Band gap, by material and method

BiMnO3 (C2/c)
- calculated, r2SCAN+rVV10, corrected for spin-orbit coupling: 0.00 eV
- calculated, PBE: 0.00 eV
- calculated, r2SCAN: 0.00 eV
- calculated, PBEsol: 0.00 eV
- calculated, HSE06: 1.41 eV
- measured: 0.9 eV (monoclinic distorted perovskite, powder, soft X-ray emission and absorption)

laffittite (AgHgAsS3)
- calculated, mBJ: 1.78 eV
- calculated, GW (G0W0 from r2SCAN): 2.11 eV
- calculated, PBE: 1.19 eV
- calculated, PBEsol: 1.09 eV
- calculated, r2SCAN: 1.48 eV
- measured: 1.9 eV (powder)

hexagonal CrSi2
- calculated, PBEsol: 0.34 eV
- calculated, PBE: 0.35 eV
- calculated, LDA: 0.31 eV
- calculated, rSCAN: 0.55 eV
- calculated, r2SCAN: 0.57 eV
- measured: 0.35 eV (C40 hexagonal, indirect)
- measured: 0.3 eV (approximate)
- measured: 0.36 eV (single crystal, indirect, optical)

UAu2Si2 (I4/mmm)
- calculated, r2SCAN: 0.00 eV
- calculated, PBE: 0.00 eV
- calculated, PBEsol: 0.00 eV
- calculated, LDA: 0.00 eV
- calculated, HSE06: 0.00 eV
- measured: 0 eV (a metal, no gap)

NaSn2As2 (R-3m)
- calculated, PBEsol: 0.00 eV
- calculated, LDA: 0.00 eV
- calculated, AM05: 0.00 eV
- calculated, optB88-vdW: 0.00 eV
- calculated, PBE: 0.00 eV
- measured: 0 eV (a metal, no gap)

Ag2Te (P21/c)
- calculated, HSE06: 0.74 eV
- measured: 0.02 eV

CdI2-type HfSe2
- calculated, PBE: 0.27 eV
- calculated, PBE0: 1.81 eV
- calculated, GW (G0W0 from PBEsol): 0.87 eV
- calculated, PBEsol: 0.20 eV
- calculated, mBJ: 0.91 eV
- measured: 1.13 eV (n-type)
- measured: 1.1 eV
- measured: 1.22 eV (CdI2-type layered hexagonal, single crystal, 300 K, optical absorption)
- measured: 1.24 eV (300 K, transmittance and thermoreflectance)

Cs2Ag2TiS4 (P42/mcm)
- calculated, LDA: 1.35 eV
- calculated, r2SCAN: 1.81 eV
- calculated, PBE0: 3.16 eV
- calculated, PBEsol: 1.45 eV
- calculated, PBE: 1.61 eV
- measured: 2.44 eV (optical absorption)

demicheleite-(Br) (BiSBr)
- calculated, GW (G0W0 from PBEsol): 2.68 eV
- calculated, r2SCAN: 2.35 eV
- calculated, LDA: 1.74 eV
- calculated, MS2: 2.25 eV
- calculated, HSE06: 2.67 eV
- measured: 1.96 eV (optical gap, optical absorption)

EuH2 (Pnma)
- calculated, PBEsol: 0.16 eV
- calculated, r2SCAN+rVV10: 0.37 eV
- calculated, PBE: 0.23 eV
- calculated, HSE06: 1.49 eV
- calculated, mBEEF: 0.33 eV
- measured: 1.85 eV (optical absorption)

CdTiO3 (Pnma)
- calculated, LDA: 2.14 eV
- calculated, PBE0: 4.40 eV
- calculated, r2SCAN: 2.61 eV
- calculated, HSE06: 3.73 eV
- calculated, GW (G0W0 from PBE): 3.67 eV
- measured: 2.8 eV (powder, diffuse reflectance)

ThNF (R-3m)
- calculated, DD-r2SCANH with spin-orbit coupling: 3.88 eV
- calculated, HSE06: 3.29 eV
- calculated, PBEsol+SOC: 2.11 eV
- calculated, PBEsol: 2.19 eV
- calculated, r2SCAN: 2.58 eV
- measured: 3.0 eV (approximate experimental value)

Au2Bi (Fd-3m)
- calculated, r2SCAN: 0.00 eV
- calculated, revPBE: 0.00 eV
- calculated, PBE: 0.00 eV
- calculated, HSE06: 0.00 eV
- calculated, PBEsol: 0.00 eV
- measured: 0 eV (a metal, no gap)

Rb3Ta2AsS11 (Cc)
- calculated, HSE06: 2.85 eV
- calculated, PBE0: 3.58 eV
- calculated, LDA: 1.68 eV
- calculated, PBEsol: 1.76 eV
- calculated, PBE: 1.87 eV
- measured: 2.21 eV (optical gap, powder, electronic absorption spectroscopy)

Th2Au (I4/mcm)
- calculated, r2SCAN: 0.00 eV
- calculated, PBEsol: 0.00 eV
- calculated, LDA: 0.00 eV
- calculated, PBE: 0.00 eV
- calculated, r2SCAN+rVV10: 0.00 eV
- measured: 0 eV (a metal, no gap)

Ta3Sn (Pm-3n)
- calculated, PBE: 0.00 eV
- calculated, PBEsol: 0.00 eV
- calculated, HSE06: 0.00 eV
- calculated, HSEsol: 0.00 eV
- calculated, r2SCAN: 0.00 eV
- measured: 0 eV (A15, a metal, no gap)